Computed values

zincblende magnesium selenide, niobium replacing magnesium (Nb_Mg), 1 in 27 / r2SCAN / lattice constant a: 5.953 angstrom / average distance from the dopant site to its 4 nearest neighbors: 2.626 angstrom / relative variation of the volume per atom: 0.283 %
NbWV2S8 [P3m1], Y substituting for Nb, 1 in 4 / r2SCAN+D3(BJ) / lattice constant a: 3.243 angstrom / cell parameter along the c axis: 24.33 angstrom / average distance from the dopant site to its 6 nearest neighbors: 2.580 angstrom / relative variation of the volume per atom: 1.911 %
BaLa₃Ag₄ [P4/mmm], magnesium replacing silver (Mg_Ag), 1 in 16 / r2SCAN / lattice constant a: 5.509 angstrom / cell parameter along the c axis: 7.723 angstrom / average distance from the dopant site to its 14 nearest neighbors: 3.585 angstrom / relative variation of the volume per atom: 0.802 %
BaAg2Zn2 [I4/mmm] / r2SCAN / lattice constant a: 4.802 angstrom / cell parameter along the c axis: 10.04 angstrom
K₂SrCr₂O₈ [R3̄m] / r2SCAN / lattice constant a: 5.641 angstrom / cell parameter along the c axis: 21.05 angstrom; vs experiment: a = 5.678, c = 21.027 Å (298 K, powder X-ray diffraction)
B2 RhAl [Pm-3m] / PBEsol / lattice constant a: 2.972 angstrom; vs experiment: a = 2.99 Å (CsCl type)
Ti₈CN₄ [P4̄m2], hafnium replacing titanium (Hf_Ti) (site 4 of 4), 1 in 16 / r2SCAN / lattice constant a: 4.219 angstrom / cell parameter along the c axis: 8.666 angstrom / average distance from the dopant site to its 3 nearest neighbors: 2.177 angstrom / relative variation of the volume per atom: 1.550 %
Pb₅SSe₃Te [Cm] / r2SCAN / lattice constant a: 7.605 angstrom / unit cell dimension b: 4.391 angstrom / cell parameter along the c axis: 18.09 angstrom
In5Ga2P3Sb4 [Cm] / r2SCAN / lattice constant a: 7.535 angstrom / unit cell dimension b: 4.350 angstrom / cell parameter along the c axis: 25.25 angstrom
Cu₂GeS₂Se [Imm2] / r2SCAN / lattice constant a: 3.830 angstrom / unit cell dimension b: 11.26 angstrom / cell parameter along the c axis: 5.378 angstrom / crystal density: 4.907 g cm⁻³ / mean nearest-neighbour (NN) spacing: 2.280 angstrom / min. internuclear distance: 2.225 angstrom
IrCu, (100) film, about 11 Å thick ({111} on the underlying cubic axes) / PBEsol / lattice constant a: 2.678 angstrom / unit cell dimension b: 4.509 angstrom / mean nearest-neighbour (NN) spacing: 2.562 angstrom / thickness d from the bottommost to the topmost atom: 8.692 angstrom
Mn₂CoAl [F4̄3m], platinum replacing aluminum (Pt_Al), 1 in 8 / r2SCAN / lattice constant a: 5.921 angstrom / average distance from the dopant site to its 8 nearest neighbors: 2.580 angstrom / relative variation of the volume per atom: 0.659 %
Sr₂Ni₉Ga [Cmmm], tin replacing gallium (Sn_Ga), 1 in 4 / PBEsol / lattice constant a: 4.997 angstrom / unit cell dimension b: 8.747 angstrom / cell parameter along the c axis: 7.824 angstrom / average distance from the dopant site to its 8 nearest neighbors: 2.565 angstrom / relative variation of the volume per atom: 1.123 %
CdSn₂ZnO₄ [Pm] / r2SCAN+D3(BJ) / lattice constant a: 4.741 angstrom / unit cell dimension b: 3.278 angstrom / cell parameter along the c axis: 7.792 angstrom
rhombohedral KO₃I / r2SCAN / lattice constant a: 6.232 angstrom / cell parameter along the c axis: 7.867 angstrom / crystal density: 4.029 g cm⁻³ / mean nearest-neighbour (NN) spacing: 2.044 angstrom / average nearest-neighbor distance around I (CN = 3): 1.819 angstrom; vs experiment: KO3I (monoclinic): density 3.93 g/cm³ (305 K)
ilmenite-type magnesium metatitanate, indium replacing magnesium (In_Mg), 1 in 8 / r2SCAN / lattice constant a: 5.083 angstrom / cell parameter along the c axis: 13.96 angstrom / average distance from the dopant site to its 6 nearest neighbors: 2.164 angstrom / relative variation of the volume per atom: 1.746 %